First-principles data

kagome-staircase Ni<sub>3</sub>V<sub>2</sub>O<sub>8</sub> by BLYP → lattice parameter a 6.015 Å, unit cell dimension b 11.609 Å, unit cell dimension c 8.350 Å [measured: a = 5.933, b = 11.385, c = 8.239 Å (diffraction, on the paper's own axes)]
GaMo4S8 (space group F-43m), on the r2SCAN structure by PBE0 → calculated energy gap 1.56 eV
tetragonal NaBH<sub>4</sub> (space group P4<sub>2</sub>/nmc) by DFT-LDA → calculated energy gap 5.75 eV
perovskite KNiF<sub>3</sub> by vdW-DF2 → Ni spin magnetic moment m<sub>s</sub> 1.58 μ_B [measured: ordered moment = 2.2 μB (cubic, for Ni, 4.2 K)]